| Crystal | Symmetry | Case | Method | Remark | Result | lab value |
|---|---|---|---|---|---|---|
| CrB-type ScSi | No. 63 | uniaxially strained by -2% along [010] | r²SCAN | - | lattice parameter along the a axis 4.012 Å; unit-cell parameter b 9.696 Å; c-axis lattice parameter 3.666 Å; D$_{calc}$ 3.402 g/cm3; average nearest-neighbor distance ⟨d$_{NN}$⟩ 2.568 Å; minimum first-shell coordination distance d$_{min}$ of Sc 2.721 Å | ScSi (Cmcm): a = 3.988, b = 9.882, c = 3.659 Å (powder, experimental cell quoted from ICSD 42946, on the paper's own axes); unstrained ScSi (CrB type, Cmcm): density = 3.36 g/cm³ |
| hexagonal HfZrMoN$_3$ | No. 186 | - | OFR2 | - | formation energy from the elements -1.4 eV per atom | - |
| tetragonal Pb$_4$PBiO | No. 107 | - | HSE06 | without LO-TO splitting | highest-frequency Γ mode without LO–TO splitting 325 1/cm | - |
| monoclinic MnHgCl$_2$ | No. 12 | (010) biaxial strain, ε = +1.6% | SevenNet-0 (machine-learned potential) | doubtful: it relaxed to a cell whose proportions differ from the given one's by over 8% | cell volume per atom 32 A^3/atom | - |
| Zr2HfN3 | Immm | - | MACE-MPA-0 (machine-learned potential) | - | bulk modulus B 260 GPa | - |
| orthorhombic La$_2$Al$_3$Ge | No. 25 | - | HISS | doubtful | DOS within ~0.2 eV of E$_F$ 0.308 states/eV per atom | - |
| Na2Pb2S3 | C2/m | -0.75% uniaxial strain along [001] | HSE12 | - | calculated VBM–CBM gap 2.1 eV | - |
| PdAg7 | Fm-3m | - | PBEsol | - | calculated VBM–CBM gap 0.0 eV | - |
| orthorhombic YSO | No. 64 | - | HSE06 | - | calculated VBM–CBM gap 2.2 eV | - |
| orthorhombic Lu$_2$Sc$_2$S$_4$BrCl$_3$ | No. 42 | - | rVV10 | doubtful | hole effective mass (harmonic mean over directions) 0.653 m0 | - |
| tetragonal MgZnO$_2$ | No. 123 | - | PBEsol+D3(BJ) | - | calculated minimum direct band gap 3.050 eV | MgZnO2 (alloy, P63mc): band gap = 4.5 eV (film) |
| rhombohedral Sr$_2$PdSe | No. 166 | - | r²SCAN | - | D$_{calc}$ 4.901 g/cm3; average nearest-neighbor distance ⟨d$_{NN}$⟩ 3.126 Å; lattice parameter along the a axis 4.391 Å; c-axis lattice parameter 21.95 Å; mean Sr-site bond distance (CN = 6) 3.126 Å | - |
| tetragonal YTa$_2$Ni$_2$ | No. 139 | - | MACE-MPA-0 (machine-learned potential) | - | lowest q = 0 optical phonon frequency ν$_{opt}$ (minus sign if imaginary) 50.21 1/cm | - |
| orthorhombic Pb$_3$C$_2$Ge | No. 44 | - | HSE06 | - | DOS within ~0.2 eV of E$_F$ 0.116 states/eV per atom | - |
| tetragonal Ta$_2$NbPt | No. 123 | - | PBEsol | - | cell volume per atom 17 A^3/atom | - |
| tetragonal Al$_3$NP$_2$ | No. 115 | - | mTASK | - | m$_e$* 0.31 m0 | - |
| cubic PdCu$_4$Sb | No. 216 | sheared by +2.25% between the [001] and [110] axes | PBEsol | - | DOS within ~0.2 eV of E$_F$ 0.396 states/eV per atom; E(ε) − E(0) 0.975 meV atom⁻¹; stress in shear 1.060 GPa | - |
| orthorhombic MnFe$_2$Pb$_3$ | No. 65 | - | MS1 | doubtful: it includes the strain energy of another functional's geometry | formation energy from the elements 0.2 eV per atom | - |
| monoclinic YSc$_2$In$_3$Se$_6$ | No. 12 | - | MACE-MPA-0 (machine-learned potential) | - | bulk modulus B 34 GPa | - |
| TaVW2 | P2/m | on the lattice of TaNbW2 | HSE06 | - | DOS within ~0.2 eV of E$_F$ 0.841 states/eV per atom; mean Fermi velocity ⟨v$_F$⟩ 4.705 10⁵ m/s | - |
| w-BN | No. 186 | uniaxially strained by -1.5% along [11$\bar{2}$0] | GW (G0W0 from PBEsol) | - | calculated VBM–CBM gap 6.6 eV | unstrained BN (hexagonal, P63/mmc): band gap = 5.97 eV (single crystal) |
| hexagonal LaCu$_2$Al$_3$ | No. 191 | - | r²SCAN | - | cell volume per atom 18 A^3/atom | - |
| YMgLa2 | Fm-3m | on the lattice of CaMgLa2 | BLYP | - | DOS within ~0.2 eV of E$_F$ 1.541 states/eV per atom; mean Fermi velocity ⟨v$_F$⟩ 2.689 10⁵ m/s | - |
| orthorhombic InGa$_4$Sb$_5$ | No. 44 | - | HSE06 | - | formation energy from the elements -0.2 eV per atom | - |